DFT results

Task: estimate the DFT-LDA result for ZrPt₂Zn (P4/mmm).
Answer: density of states within about 0.2 eV of the Fermi energy 0.724 states/eV per atom and Fermi velocity averaged over the Fermi surface 3.754 10⁵ m/s

Q: What does PET-OMAD-S (machine-learned potential) give for GaAlB₃N₅ (R3m)?
A: The atomic volume is 7.8 Å³/atom.

Task: estimate the DFT (PBEsol) result for Fe₃Ni₃Ga₂ (Fmmm) (remark: doubtful: it relaxed to a cell whose proportions differ from the given one's by over 8%).
Answer: bulk modulus K 194 GPa

Task: estimate the DFT-LDA result for CsIF₂ (P6₃/mmc).
Answer: atomic volume 29.3 Å³/atom

Q: What does hybrid DFT (HSE06) give for MgHg₂Zn₃S₆ (P3m1) (P = 1.5 GPa)?
A: The lowest zone-centre optic mode frequency (negative when imaginary) is 22.11 cm^-1.

Task: estimate the GW (G₀W₀@HSE06) result for KLiS (P6̄m2).
Answer: computed VBM–CBM gap 4.73 eV

Q: What does r2SCAN+SOC give for MnGa₄ (Im3̄m)?
A: The net spin moment is 0.00 μB per atom.

Task: estimate the DFT (PBEsol) result for BaSc2As2 (I4/mmm) (remark: without LO-TO splitting).
Answer: top zone-centre optical mode 292 cm^-1

Q: What does DFT (PBEsol) give for AuCu₅ (P6̄2m) (at the lattice parameters of AuZn₅)?
A: The lowest zone-centre optic mode frequency (negative when imaginary) is 71.54 cm^-1.

Q: What does r2SCAN+SOC give for V₃Rh₅ (Amm2) (remark: doubtful: the average over energy may be far from the value at the Fermi level itself, and can even change the other way)?
A: The density of states within about 0.2 eV of the Fermi energy is 0.947 states/eV per atom.

Q: What does DFT (r2SCAN) give for LaNbO₄ (I4₁/a)?
A: The computed direct gap Eg,dir is 4.756 eV.
As measured, LaNbO4 (monoclinic fergusonite, C2/c) has a band gap of 4.35 eV (powder, UV-vis diffuse reflectance).

Q: What does MACE-MPA-0 (machine-learned potential) give for LaGaSe₂ (P2₁) (+3% equibiaxial strain in (001)) (remark: without LO-TO splitting)?
A: The top zone-centre optical mode is 179 cm^-1.